{"compound": "Rb₂MgCl₂I₂", "space_group": "I4/mmm", "system": "substitutional Se on the I site (Se_{I}), substituted fraction x = 1/10", "method": "PBEsol", "net spin moment of the cell [μB]": 1, "largest spin moment on one atom [μB]": 0.584}
{"compound": "Cu₂CdGeS₂Te₂", "space_group": "Fmm2", "system": "neutral interstitial S (Sᵢ), 32-site supercell", "method": "TASK", "calculated widest gap near the Fermi level [eV]": 0.606, "calculated gap between filled and empty levels [eV]": 0.606}
{"compound": "BaSi2", "space_group": "P6/mmm", "system": "(10-11) surface, 8.7 Å film", "method": "PBEsol", "density of states within about 0.2 eV of the Fermi level [states/eV per atom]": 0.436}
{"compound": "PtNi3", "space_group": "C2/m", "system": "(010) surface, 7.8 Å film", "method": "PBEsol", "density of states within about 0.2 eV of the Fermi level [states/eV per atom]": 1.661, "spin polarisation near the Fermi level [%]": -78.02, "largest spin moment on one atom [μB]": 0.861}
{"compound": "CsRbHgF₆", "space_group": "P3m1", "method": "M11-L", "remark": "doubtful: the average over energy may be far from the value at the Fermi level itself, and can even change the other way", "density of states within about 0.4 eV of the Fermi level [states/eV per atom]": 0.606}
{"compound": "Sr₃Au₂Ga₄", "space_group": "C2/m", "system": "(010) face, 4.5 Å thin film", "method": "PBEsol", "work function [eV]": 2.81}
{"compound": "CaScSb", "space_group": "P4/nmm", "system": "neutral antisite Sc on the Ca sublattice (Sc_{Ca}), 24-atom cell, chemical potentials of the pure elements", "method": "PET-MAD-S 1.6 (machine-learned potential)", "formation energy [eV]": 0.48}
{"compound": "Co₃Zn", "space_group": "P4/mmm", "system": "(110) face, 7.1 Å thin film", "method": "SOGGA", "work function [eV]": 4.69}
{"compound": "Ca₅Mg₄Y", "space_group": "P4/mmm", "system": "(110) face, 10.9 Å thin film", "method": "PBEsol", "surface energy [J/m2]": 0.62}
{"compound": "CrCo₂", "space_group": "Cmcm", "system": "(010) face, 6.4 Å thin film", "method": "AM05", "work function [eV]": 4.81}
{"compound": "AcFePb₂O₆", "space_group": "R3", "system": "substitutional Ge on the Pb site (Ge_{Pb}) (site 2 of 2), substituted fraction x = 1/6", "method": "PBEsol", "calculated gap between filled and empty levels [eV]": 0.000}
{"compound": "alpha-PbO2-type stannic oxide", "space_group": "Pbcn", "system": "substitutional Cd on the Sn site (Cd_{Sn}), substituted fraction x = 1/8", "method": "r²SCAN+D3(BJ)-ATM", "remark": "doubtful: it includes the strain energy of another functional's geometry", "substitution energy [eV]": 5.94}
{"compound": "TiFe2Al", "space_group": "P4/mmm", "system": "neutral Ti vacancy, 32-atom cell, from the pure elements", "method": "PBEsol", "formation energy [eV]": 4.40}
{"compound": "A15 V₃Pt", "method": "PBEsol", "volume [Å³/atom]": 13.4, "measured": "volume = 13.95 Å³/atom (diffraction)"}
{"compound": "CeCrS₃", "space_group": "Pnma", "system": "(010) face, 7.4 Å thin film", "method": "PBEsol", "calculated band gap [eV]": 0.00}
{"compound": "GeScGaTe4", "space_group": "I-4", "method": "optB88-vdW", "remark": "doubtful: it includes the strain energy of another functional's geometry", "formation energy [eV/atom]": -0.40}
{"compound": "Fe₄Pd₄Ni", "space_group": "I4/mmm", "system": "(001) face, 7.2 Å thin film", "method": "r2SCAN", "work function [eV]": 4.38}
{"compound": "LaScZn₂", "space_group": "P4/mmm", "system": "neutral O interstitial defect (Oᵢ), 32-atom cell, chemical potentials of the pure elements", "method": "PBEsol", "formation energy [eV]": -4.47}
{"compound": "Co2Pt5Ni5", "space_group": "C2/m", "system": "Ga substituting for Pt (next to 8 Ni and 4 Pt), 1 in 15", "method": "HSE06", "remark": "doubtful: the cells may be in different spin or electronic states, so their differences needn't come from the stated change", "substitution energy [eV]": -1.80}
{"compound": "americium oxychloride", "space_group": "P4/nmm", "system": "(101) face, 13.6 Å thin film", "method": "PBEsol", "largest spin moment on one atom [μB]": 5.367}
{"compound": "Ta₂Ge", "space_group": "I4/mcm", "system": "(101) face, 10.0 Å thin film", "method": "r2SCAN", "work function [eV]": 4.03}
{"compound": "ScTlGeCl₆", "system": "(112̄0)-cut slab, thickness t ≈ 10 Å (ordered-cell indices), I substitution at the outermost Cl sites", "method": "vdW-DF3-opt2", "electron affinity [eV]": 3.90}
{"compound": "Sc₃In₂Al", "space_group": "P4/mmm", "method": "r2SCAN", "density of states within about 0.4 eV of the Fermi level [states/eV per atom]": 0.759}
{"compound": "BaRh2B2", "space_group": "I4/mmm", "system": "(101) surface, 11.0 Å film", "method": "r²SCAN+SOC", "work function [eV]": 3.82}